Simulation summary

## CsK2Br3 (0 1 0) surface (Immm, #71), 10.3 Å film
r²SCAN+D4 results
E_surf: 0.12 J/m²

## NbMnRh6 (P4/mmm, #123), neutral Rh_Mn, 32-atom cell
PBEsol+DMFT results
largest persistent d-electron local moment in the paramagnet: 3.785 Bohr magnetons
largest instantaneous d-electron local moment: 3.924 Bohr magnetons

## MgZr2N (R3m)
DFT-r2SCAN results
density of states N(E) averaged over approximately EF ± 0.4 eV: 0.569 states/eV per atom

## Ti2Ru3Ni2Al3 (P4mm, #99), neutral V_Ni (next to 8 Al, 4 Ni and 2 Ru), 40-atom cell
DFT-r2SCAN results
density of states N(E) averaged over approximately EF ± 0.4 eV: 0.398 states/eV per atom

## Ru7B3 (P63mc), P substituting for B, 16.7% P
DFT-r2SCAN results
density of states N(E) averaged over approximately EF ± 0.4 eV: 0.866 states/eV per atom

## Au5Sn4 (I4/m, #87)
PET-OMat-S (machine-learned potential) results
remark: without LO-TO splitting
highest-frequency Γ mode without LO–TO splitting: 150 cm⁻¹

## Ti4Ni2P3 (Amm2, #38)
PBEsol+DMFT results
largest persistent d-electron local moment in the paramagnet: 0.115 Bohr magnetons
largest instantaneous d-electron local moment: 1.631 Bohr magnetons
ratio of the quasiparticle effective mass to the band mass: 1.193

## ordered Cd0.5Zn0.5S0.5Se0.5 (Pm, #6), Bi_S (site 1 of 4), 12.5% Bi
DFT-HSE06 results
remark: doubtful: a missing or small moment may come from starting with too little spin, or none
computed largest energy gap near the Fermi level: 0.561 eV
computed energy gap between occupied and unoccupied states: 0.000 eV
total magnetic moment per cell: 0.000 Bohr magnetons
maximum atom-resolved spin moment: 0.000 Bohr magnetons
experimental value: Cd0.5Zn0.5S0.5Se0.5 (wurtzite, P63mc): band gap 2.43 eV (film, 300 K, optical transmission)

## TiNb2Mo (Fm-3m, #225)
rMS-RPBEl results
density of states N(E) averaged over approximately EF ± 0.4 eV: 1.384 states/eV per atom

## Sr3MgO (Pm-3m, #221), F_O, 1 in 8
DFT-PBEsol results
ΔE_sub: -0.08 eV

## ScHf2B6 (P-31m, #162), W_Hf, 1 in 12
OFR2 results
n at 589 nm: 3.860
n at 193 nm: 1.990
k (193 nm): 1.821

## In5Ga2P6As (P1, #1), neutral V_In (site 2 of 5), 28-atom cell, from the pure elements
r²SCAN+rVV10 results
formation energy: 4.74 eV